Simulation summary

formula & symmetry & experiment & method & remark & result \\
\hline
trigonal ZrYLiTe$_{4}$ & P3m1 & - & r2SCAN+D4 & - & total magnetic moment per atom 0.00 μB per atom \\
crystal of Cu$_{2}$O with nitrogen doping of 10^16.1 per cm³, thermally annealed at 650 °C following 650 °C growth at anion share 1 under hydrogen at 10^−2 bar & - & - & VASP (PBEsol) & hydrogen from H2 or its compound with the anion, whichever gives it the lower chemical potential & log₁₀(p/cm⁻³) 20.34; acceptor transition level relative to the VBM 0.145 eV \\
hexagonal CuDySi & P6$_{3}$/mmc & volume 18.40 Å³/atom (diffraction) & r2SCAN & - & volume per atom 18.4 A^3/atom \\
Si: the Si(001) surface with 4 Cl added and 2 Si removed, structure 87a647 & - & - & our DFT code (PBEsol) & - & energy relative to the initial configuration -0.39 eV \\